| Compound | Space group | Theory | Remark | Enthalpy of formation [eV per atom] | observed |
|---|---|---|---|---|---|
| Hf2VN3 | Immm | r²SCAN | - | -1.71 | - |
| Sr2CaInN | P4/mmm | HSE06 | - | -0.49 | - |
| FrK3I4 | Cmmm | HSE06 | - | -1.68 | - |
| YRh2PtB | P4/mmm | PET-OMat-S (machine-learned potential) | - | -0.84 | - |
| AgCa2Br5 | C2/c | optB88-vdW | doubtful: it includes the strain energy of another functional's geometry | -1.92 | - |
| LuRuSn | P4/nmm | HSE06 | - | -0.68 | - |
| Li4Se3S | P3m1 | rev-vdW-DF2 | - | -0.95 | - |
| IrRhZnAl | F-43m | SevenNet-l3i5 (machine-learned potential) | - | -0.72 | - |
| YAsS2 | Cm | GGA-PBEsol | - | -1.29 | - |
| Pb2As2STe4 | R3m | r²SCAN | doubtful: it includes the strain energy of another functional's geometry | -0.18 | - |
| K2AcSbTe4 | P2/m | mBEEF | - | -1.12 | - |
| Ti2RhZn | Fm-3m | GGA-PBEsol | - | -0.42 | - |
| ZrN | P-62m | RPA@PBEsol | doubtful: it includes the strain energy of another functional's geometry | -1.48 | ZrN (Fm-3m): formation enthalpy = -365.3 kJ/mol (298 K, NIST-JANAF thermochemical tables) |
| Ti3NbRu4 | Pmmm | r²SCAN | - | -0.70 | - |
| Ti6In2P | P-62m | PET-OMat-S (machine-learned potential) | - | -0.45 | - |
| ScTaN2O | Pmc21 | MACE-MPA-0 (machine-learned potential) | - | -1.90 | - |
| TaHfRu6 | P4/mmm | PET-OMAD-S (machine-learned potential) | - | -0.19 | - |
| ScInAlN3 | P3m1 | HSE06 | - | -0.97 | - |
| Cs4SSe | R-3m | BLYP+D3 | doubtful: it includes the strain energy of another functional's geometry | -1.48 | - |
| Na2CdPbO4 | I-42m | LDA | - | -1.39 | - |
| Ag4InGa3Sb4 | Pm | SG4 | - | 0.03 | - |
| CdSnBi2 | I-42d | PET-OMAD-S (machine-learned potential) | - | 0.11 | - |
| TiNb2Mo2N5 | P3m1 | GGA-PBEsol | - | -1.08 | - |
| W6RuCo | Pm-3 | r2SCAN+rVV10 | - | 0.18 | - |
| ScNaTe2 | P-421m | PET-OMAD-S (machine-learned potential) | - | -1.04 | - |
| Ga7Al | Fm-3m | r²SCAN | - | 0.14 | - |
| Ru4Zr3Ge | Im-3m | r²SCAN | - | -0.67 | - |
| LaZn4Si3 | P4/mmm | optB88-vdW | - | -0.25 | - |
| CsICl2 | P63/mmc | HSE06 | - | -1.23 | CsICl2 (R-3m): formation enthalpy = -511 kJ/mol (powder, reaction calorimetry with aqueous silver nitrate) |
| Ge4I3Br5 | Cm | TM | doubtful: it includes the strain energy of another functional's geometry | -0.63 | - |
| AgAlGeS4 | I-4 | WC | - | -0.61 | - |
| MgTl2SeSTe2 | P1 | r2SCAN+SOC | - | -0.48 | - |